Computed values

Calculations on face-centered cubic Pd with PBEsol yield a cell volume per atom of 15 Å³/atom. When it is measured, the volume is 14.71 Å³/atom (diffraction).
With PET-OMat-S (machine-learned potential), we obtain for Co2NiRh (space group P3m1) a C44 of 80.20 GPa, a Poisson's ratio from the Hill-averaged bulk and shear moduli of 0.282, a longitudinal wave velocity of the polycrystalline aggregate of 5.756 km s⁻¹, a vt (polycrystal) of 3.169 km s⁻¹ and a θD from the mean sound velocity of 461.3 K.
Calculations on α-OPb (space group P4/nmm) with r2SCAN+rVV10 yield a hole effective mass mh* harmonically averaged over directions of 2.168 m₀.
With CHGNet 0.3.0 (machine-learned potential), we obtain for CHf4N3 (space group C2/m) (biaxial ε∥ = +1.5%, (001) plane) a cell volume per atom of 12 Å³/atom.
Calculations on GePd2Pt2Si3 (space group Pm) (uniaxial strain ∥ [010]: -0.75%) with PBEsol yield a cell volume per atom of 15 Å³/atom.
With MEAM (force field), we obtain for wurtzite AlN (space group P63mc) (-1.6% uniaxial strain along [0001]) a cell volume per atom of 10 Å³/atom. Experimentally, unstrained AlN (P63mc) has a volume of 10.43 Å³/atom (diffraction).
Calculations on Si5Ge3 (space group P-43m) (-0.75% uniaxial strain along [110]) with r2SCANh yield a computed energy band gap of 1.1 eV.
With r2SCAN, we obtain for BaAl2TiO6 (space group P4/mmm) a D_calc of 5.420 g/cm^3, an average nearest-neighbor distance of 1.980 Å, an a of 3.727 Å, a lattice parameter c of 7.392 Å and an average distance from the Ti site to its 12 nearest neighbors of 2.495 Å.
Calculations on NbReMo2Se8 (space group Imm2) with optB88-vdW yield a compression modulus of 47 GPa.
With MACE-MPA-0 (machine-learned potential), we obtain for O5VW (space group Pmn21) (biaxial ε∥ = +1.2%, (001) plane) a cell volume per atom of 14 Å³/atom.
Calculations on Au2BaCaSi2 (space group Pmm2) with PBEsol yield an average DOS within approximately ±0.2 eV of the Fermi level of 0.587 states/eV per atom.
Calculations on Cl6K2Ti (space group Fm-3m) with LDA yield an E_f of -2.0 eV/atom. As measured, it has a formation enthalpy of -2.012 eV/atom.
With SevenNet-l3i5 (machine-learned potential), we obtain for Heusler LiAg2Sn (space group Fm-3m) a cell volume per atom of 19 Å³/atom. Measurements on LiAg2Sn (Fm-3m) find a volume of 17.90 Å³/atom (293 K, diffraction).
Calculations on BiFO (space group Fddd) with SevenNet-l3i5+D3(BJ) (machine-learned potential) yield an E_f of -1.9 eV/atom.
With PBE, we obtain for ordered Si0.5Ge0.5C7 (space group Imm2) ((100) biaxial strain, ε∥ = +1.5%, ε⊥ = 0) a computed lowest direct band-gap energy E_dir of 1.291 eV.
With PBE, we obtain for HfO8SnZr2 (space group Amm2) (biaxial ε∥ = -1%, (010) plane) a strain-induced change in total energy of 1.829 meV/atom and an average of the two in-plane principal stresses (tension taken as positive) of -2.328 GPa.
Calculations on HfZr2TiO8 (space group C222) (-0.8% uniaxial strain along [001]) with PBEsol yield a lowest zone-centre optic mode frequency (negative when imaginary) of 89.50 cm^-1.
Calculations on Ti3SeS2 (space group P-6m2) (-1% uniaxial strain along [0001]) with PBEsol (remark: doubtful) yield an average DOS within approximately ±0.2 eV of the Fermi level of 0.236 states/eV per atom.
Calculations on Li8O6Zr (space group R-3) (strained +1.8% in shear between [11-20] and [1-100]) with rigid-ion Morse (force field) yield a strain-induced change in total energy of 0.396 meV/atom and a σ_shear of 0.770 GPa.
Calculations on RuFe2Pd (space group P4/mmm) (at 2 GPa) with PBE (remark: doubtful) yield an average DOS within approximately ±0.4 eV of the Fermi level of 1.252 states/eV per atom and a maximum atom-resolved spin moment of 2.817 μB.
Calculations on Bi3Ga2In (space group P3m1) ((10-10) biaxial strain, ε∥ = +2.25%, ε⊥ = 0) with LDA yield a computed energy band gap of 0.0 eV.
Calculations on F10KTi2V (space group Fdd2) with PBE+U yield a cell volume per atom of 16 Å³/atom.
With LDA, we obtain for wurtzite CdS a cell volume per atom of 24 Å³/atom. Experiment gives it a volume of 25.12 Å³/atom (diffraction).
Calculations on chalcopyrite AlCuS2 (space group I-42d) with PW91 yield a hole effective mass mh* harmonically averaged over directions of 0.732 m₀. In experiments on it, the hole mass is 1.1 m_e (single crystal, heavy holes, topmost valence band V1, from exciton translation mass 1.0-1.3, exciton reflectivity analysis).